Calculated properties

Crystal	Symmetry	Case	Theory	Remark	Result	experiment
(112) Ti$_2$MnRu$_3$Si$_2$ surface	P$\bar{4}$m2	-	DFT-r2SCAN	-	work function Φ 4.42 eV	-
(0001) Sc$_2$Co$_3$Ga surface	R$\bar{3}$m	-	RPBE	on (0001), next to Co and Sc, at a higher saddle than the lowest, with the bond at 1.25 Å	transition-state energy E$_{TS}$ for dissociative adsorption of N$_2$ with the RPBE functional 0.00 eV	-
La$_{21}$Ga$_{20}$	Cmmm	-	r2SCAN+rVV10	the magnetic order is undecided	largest atomic magnetic moment 0.18 μ_B; saturation magnetization 0.04 T; magnitude of the spin polarisation P at the Fermi energy 32 %	-
La$_3$NTe$_3$	Pnma	-	DFT-r2SCAN	-	ΔE$_f$ -1.87 eV atom⁻¹	-
ScZrCu$_2$GeSi	I4mm	-	DFT-r2SCAN	-	mean energy for a set of vacant lattice sites 2.09 eV	-
RbCuU$_2$V$_2$O$_{12}$	P2$_1$/c	-	DFT-r2SCAN	-	energy relative to the most stable decomposition products 32 meV/atom	-
Ba2AlSbTe2	Pnma	-	r2SCAN+rVV10	-	shear elastic modulus 20 GPa; elastic modulus 50 GPa	-
brannerite-type MnV$_2$O$_6$	C2/m	-	r2SCAN+U	-	calculated minimum direct band gap 1.45 eV	smallest direct gap = 1.44 eV (powder, diffuse reflectance)
Zn$_2$Ga$_4$Se$_5$S$_3$	P2$_1$	-	r2SCAN+rVV10	-	magnetic moment per atom 0.00 μB per atom	-
BeGa$_2$SiN$_4$	I$\bar{4}$	-	an optimally tuned hybrid (PBE-based)	-	tuned short-range Hartree–Fock exchange fraction 25.8 %; WF spread Ω for the orbital used to tune the hybrid 1.37 Å²	-
Ca$_3$Y$_2$Ge$_5$	Cmcm	-	DFT-r2SCAN	-	magnetic moment per atom 0.00 μB per atom	-
CaAl$_2$S$_4$	Fddd	-	DFT-HSE06	-	calculated minimum direct band gap 4.73 eV	optical gap = 4.83 eV (at 13 K, by optical absorption, on a single crystal)
(110) Li$_2$Ag$_8$Pb$_5$Mg$_5$S$_{20}$ surface	I$\bar{4}$	-	DFT-r2SCAN	-	E$_{surf}$ 0.40 J m-2	-
LiV$_2$SbOF$_{14}$	Cc	-	r2SCAN+U+rVV10	-	density 3.62 g/cc; energy relative to the most stable decomposition products 42 meV/atom	-
(101) Cs$_2$MgTiO$_4$ surface	Pca2$_1$	-	r2SCAN+rVV10	-	E$_{surf}$ 0.72 J m-2	-
Ca$_2$LaN$_2$	R$\bar{3}$m	-	r2SCAN+rVV10	-	weighted surface energy γ̄ (Wulff shape) 0.68 J m-2; degree of flatness of the equilibrium particle shape 1.46; elongation of the Wulff shape 1; formation energy ΔE$_f$ for a 5 nm crystallite -1.042 eV atom⁻¹	-
SiS$_2$	Fdd2	-	r2SCAN+rVV10	-	ΔE$_f$ -0.74 eV atom⁻¹	SiS2 (Ibam): formation enthalpy = -0.8658 eV/atom (298 K)
Sr(NO3)2	P21/c	(102) surface	r2SCAN+rVV10	-	E$_{surf}$ 0.28 J m-2	-
alpha′-Ag$_3$In	Pm$\bar{3}$m	-	DFT-r2SCAN	-	bulk elastic modulus 92 GPa	-
TbEr3Br6	P2/m	-	r2SCAN+rVV10	-	volume per atom 28.9 Å³/atom	-
ThFe$_3$Co$_2$	P6/mmm	-	DFT-r2SCAN	-	volume per atom 15.1 Å³/atom	-
(11$\bar{1}$) Rb$_2$CrSe$_3$ surface	C2/m	slab: large	the study of adsorption in HSE06+D4 (starting from r2SCAN+rVV10's structures)	-	HSE06-D4 E$_{ad}$ of H -0.19 eV	-
WMoSe$_3$S	P$\bar{3}$m1	-	HSE06+D3	-	volume per atom 18.3 Å³/atom	-
ScTaO$_4$	P2$_1$/c	-	DFT-HSE06	-	calculated band gap 4.75 eV	-